DFT results

DFT-HSE06 predicts that OsFeP4 in P2/m has a computed E_gap of 1.37 eV.
DFT-r2SCAN predicts that tetragonal Al2Sr in I41/amd has a computed E_gap of 0.00 eV.
rMS-RPBEl predicts that Cs2Rb2AuIBr2 in Cmmm has an energy of mixing ΔE_mix (reference states: Cs2Rb2AuBr3 and Cs2Rb2AuI3, both in space group Cmmm) of 8.182 meV atom⁻¹.
MGGAC gives orthorhombic AuPdPtZr in Pmmm a computed E_gap of 0.00 eV.
vdW-DF3-opt2 gives cubic SnV3N in Pm-3m a lowest zone-center optical phonon frequency (negative if imaginary) of 171.0 1/cm.
DFT-PBEsol gives orthorhombic TiAgNaRb2S4 in C222 a lowest zone-center optical phonon frequency (negative if imaginary) of 13.04 1/cm, an average electronic part of the relative permittivity of 4.174 and a n_avg (long-wavelength limit, mean over directions) of 2.043.
DFT-HSE06 gives trigonal CoLaPoO6 in P312 (+1.5% biaxial strain in the (0001) plane) a computed Eg^dir of 3.035 eV.
PET-MAD-S 1.6 (machine-learned potential) predicts that tetragonal NbRb2SeCl5 in I4mm has a lowest zone-center optical phonon frequency (negative if imaginary) of 26.49 1/cm.
DFT-r2SCAN predicts that orthorhombic CuRuZr4 in Cmmm (+1% biaxial strain in the (100) plane) has a lowest zone-center optical phonon frequency (negative if imaginary) of 93.63 1/cm.
DFT (LDA) gives cubic AuSbSn in F-43m a bulk modulus of 86 GPa.
OFR2 predicts that tetragonal WSe2 in P42/mnm has a mean atomic volume of 21.1 Å³ per atom. Experimentally, WSe2 (P63/mmc) has a volume of 20.15 Å³/atom (diffraction).
DFT-HSE06 gives RbPbTlBr6 in P312 (+0.75% biaxial strain in the (11-20) plane) a computed Eg^dir of 2.472 eV.